Computed values

At the G₀W₀@r2SCAN level, ZnCd2MgTe4 [I-4] shows a calculated E_g^QP (G₀W₀) of 2.51 eV.
According to G₀W₀@r2SCAN, Al2Ge2O7 [P21/c] has a calculated E_g^QP (G₀W₀) of 6.76 eV.
According to G₀W₀@r2SCAN, ordered Hg0.5Cd0.5Se [I-42d] has a calculated E_g^QP (G₀W₀) of 0.56 eV.
At the G₀W₀@r2SCAN level, BiSb3Te6 [R3m] shows a calculated E_g^QP (G₀W₀) of 0.56 eV. Experimentally, BiSb3Te6 (alloy, R-3m) has a band gap of 0.17 eV (FTIR absorption edge).
At the G₀W₀@r2SCAN level, dolomite-type SrSnB2O6 shows a calculated E_g^QP (G₀W₀) of 7.01 eV.
At the G₀W₀@r2SCAN level, alpha-Bi2Se3 shows a calculated E_g^QP (G₀W₀) of 0.91 eV. Experiment gives it a band gap of 0.27 eV (tetradymite, 298 K).
At the G₀W₀@r2SCAN level, Al3Ca3N5 [P-1] shows a calculated E_g^QP (G₀W₀) of 4.34 eV.
At the G₀W₀@r2SCAN level, ZrY2O5 [Pnma] shows a calculated E_g^QP (G₀W₀) of 5.21 eV.
According to G₀W₀@r2SCAN, β-Ga2Se3 [Cc] has a calculated E_g^QP (G₀W₀) of 2.49 eV. Measurements on Ga2Se3 (Cc) find a band gap of 1.98 eV (β, 300 K, electrical).
At the G₀W₀@r2SCAN level, PbSbO2Cl [Cmcm] shows a calculated E_g^QP (G₀W₀) of 3.32 eV.
According to G₀W₀@r2SCAN, Bi3Sr5N [I4/mcm] has a calculated E_g^QP (G₀W₀) of 1.04 eV.
According to G₀W₀@r2SCAN, Ca3Ti2O7 [Cmc21] has a calculated E_g^QP (G₀W₀) of 4.46 eV. In the lab, it shows a band gap of 3.94 eV (single crystal, 300 K, optical absorption).
At the G₀W₀@r2SCAN level, Sr6CaSnB6O18 [R-3] shows a calculated E_g^QP (G₀W₀) of 7.07 eV.
According to G₀W₀@r2SCAN, BiTlF4 [P21/m] has a calculated E_g^QP (G₀W₀) of 6.03 eV.
According to G₀W₀@r2SCAN, rhombohedral Al4C3 has a calculated E_g^QP (G₀W₀) of 2.38 eV. Experiment gives it a band gap of 2.3 eV (single crystal, optical absorption).
At the G₀W₀@r2SCAN level, Sc2TeO6 [P321] shows a calculated E_g^QP (G₀W₀) of 5.79 eV.
According to G₀W₀@r2SCAN, InRbO [C2/m] has a calculated E_g^QP (G₀W₀) of 1.87 eV.
According to G₀W₀@r2SCAN, Pr3NSe3 [Pnma] (remark: 4f levels left out) has a calculated E_g^QP (G₀W₀) of 2.11 eV.
At the G₀W₀@r2SCAN level, ordered Mg0.75Hg0.25Te [P-43m] shows a calculated E_g^QP (G₀W₀) of 2.49 eV.
According to G₀W₀@r2SCAN, In3AgP2Te2 [P-4m2] has a calculated E_g^QP (G₀W₀) of 0.72 eV.
At the G₀W₀@r2SCAN level, SrSnO2 [Pmmn] (atoms: as cut) shows a calculated E_g^QP (G₀W₀) of 2.43 eV.
At the G₀W₀@r2SCAN level, NbBaKS4 [Pnma] shows a calculated E_g^QP (G₀W₀) of 3.59 eV.
According to G₀W₀@r2SCAN, BaSr2Br6 [P-31m] has a calculated E_g^QP (G₀W₀) of 7.27 eV.
According to G₀W₀@r2SCAN, AlNd3Se6 [Cmc21] (remark: 4f levels left out) has a calculated E_g^QP (G₀W₀) of 3.07 eV.
At the G₀W₀@r2SCAN level, ZrBiO4 [P-1] shows a calculated E_g^QP (G₀W₀) of 2.34 eV.
According to G₀W₀@r2SCAN, SnRb2As2Se6 [P-3] has a calculated E_g^QP (G₀W₀) of 1.46 eV.
According to G₀W₀@r2SCAN, AlGaO3 [R32] has a calculated E_g^QP (G₀W₀) of 7.14 eV. Experimentally, AlGaO3 (alloy, R-3c) has a band gap of 6.45 eV (film, XPS energy-loss onset).
At the G₀W₀@r2SCAN level, SrCa2O3 [P-3m1] shows a calculated E_g^QP (G₀W₀) of 6.01 eV.
At the G₀W₀@r2SCAN level, palmierite-type V2Sr3O8 shows a calculated E_g^QP (G₀W₀) of 6.16 eV. Experimentally, it has an optical gap of 3.85 eV (rhombohedral, fundamental absorption boundary, optical absorption).
At the G₀W₀@r2SCAN level, MgCdSi2P4 [I-4] (against: GaP) shows a calculated E_g^QP (G₀W₀) of 2.34 eV.
At the G₀W₀@r2SCAN level, Y2OS2 [P21/c] shows a calculated E_g^QP (G₀W₀) of 4.09 eV.
According to G₀W₀@r2SCAN, β-GaLiO2 has a calculated E_g^QP (G₀W₀) of 6.22 eV. In experiments on GaLiO2 (Pna21), the band gap is 5.6 eV (powder, optical band gap).